First-principles data

diindium trisulfide in R$\bar{3}$c, #167, (10$\bar{1}$1) face, 5.5 Å slab | HSE06@PBE | theoretical band gap E$_g$: 2.35 eV; vs measured: bulk In2S3 (I41/amd): band gap = 2.12 eV (powder, optical characterisation)
KTl$_2$Bi in Fm$\bar{3}$m, #225 | PBE+D3 (remark: doubtful: it includes the strain energy of another functional's geometry) | formation energy per atom: -0.23 eV/atom
PdSn in Pnma, #62, (0 1 0) face, 7.9 Å slab | r²SCAN | surface energy: 1.11 J/m2
InAl$_2$GaO$_6$ in R3, #146 | GGA-PBEsol | electron effective mass: 0.27 mₑ
Pb8Se3STe4 in I4/mmm | GGA-PBEsol | Debye temperature Θ$_D$ from the average sound velocity: 193.9 K
ordered Si$_{0.5}$Ge$_{0.5}$ in P2$_1$, #4 | GFN1-xTB (tight binding) (remark: doubtful: the gap is so narrow that the bands may be crossed or inverted) | theoretical band gap E$_g$: 0.13 eV; vs measured: Si0.5Ge0.5 (alloy, amorphous): optical gap = 1.43 eV (film, hydrogenated a-Si,Ge:H, about 50 at.% Ge, magnetron sputtered, Tauc plot)
Cs$_6$OCl$_4$ in R$\bar{3}$c, #167 | SevenNet-0 (machine-learned potential) | cell volume per atom: 41.1 Å³/atom; vs measured: volume = 38.18 Å³/atom (diffraction)
Sn3Si5 in P3m1 | GGA-PBEsol | density of states within about 0.4 eV of the Fermi energy: 0.211 states/eV per atom
orthorhombic ruthenium diboride, phosphorus substitutional on boron, site fraction 1/16 | GGA-PBE (remark: doubtful: it includes the strain energy of another functional's geometry) | substitution energy: 1.54 eV
iridium(IV) oxide in Cmmm, #65, neutral vacant iridium site (site 2 of 2), in-plane strain: +1% biaxial, plane: (110), cell size: 24 atoms, μ_O at the O-rich limit | r²SCAN (remark: doubtful: it includes the strain energy of another functional's geometry) | formation enthalpy: 1.56 eV
ordered In$_{0.5}$Ga$_{0.5}$Se in P3m1, #156, zinc substitutional on gallium (site 1 of 2), site fraction 1/8 | r2SCAN0 (remark: doubtful) | total spin moment per cell: 0.500 μB | maximum spin magnetic moment on a single atom: 0.080 μB
TiTaC in P3m1, #156 | PET-OMat-S (machine-learned potential) | cell volume per atom: 13.5 Å³/atom